DFT results

We ran DFT-r2SCAN on Sc3NbN4 (space group Pm-3m) and found that its density of states within about 0.2 eV of the Fermi energy is 0.198 states/eV per atom, its polycrystalline shear modulus in the Voigt-Reuss-Hill approximation is 184.7 GPa, its modulus of elasticity (Hill average) is 442.7 GPa, its elastic constant C11 is 509.1 GPa, its elastic constant C12 is 112.7 GPa and its elastic constant C44 is 176.2 GPa.

When Nb2CoCuSn2 (space group P3m1, #156) (uniaxial [1-100] strain of +4.5%) is calculated with DFT-r2SCAN, the density of states within about 0.2 eV of the Fermi energy is 0.705 states/eV per atom.

Experiment gives Ca4Sb2O (I4/mmm) a volume of 25.53 Å³/atom (diffraction). We ran DFT-PBEsol on anti-K2NiF4-type Ca4Sb2O and found that its atomic volume is 24.9 Å³ per atom.

We ran rigid-ion Morse (force field) on ordered Sn0.25Si0.75O2 (space group Cmmm, #65) (+3.38% shear deformation between [010] and [001]) and found that its E(ε) − E(0) is 1.025 meV/atom and its shearing stress (τ) is 1.762 GPa.

When VFe2Co (space group P4/mmm, #123) (uniaxial [100] strain of -0.75%) is calculated with DFT-PBEsol (remark: doubtful), the atomic volume is 11.1 Å³ per atom.

We ran DFT-PBEsol on Sr2CoVO6 (space group P4/mmm, #123) (P = 4 GPa) and found that its magnetization M is 0.18 μB per atom.

As measured, unstrained Ba2In2O5 (Ima2) has a volume of 16.97 Å³/atom (diffraction). We ran DFT-PBEsol on Ba2In2O5 (space group Ima2) (+1% uniaxial strain along [100]) and found that its atomic volume is 16.8 Å³ per atom.

When Mg2AgCd (space group Fm-3m, #225) (P = 4 GPa) is calculated with WC, the atomic volume is 18.0 Å³ per atom.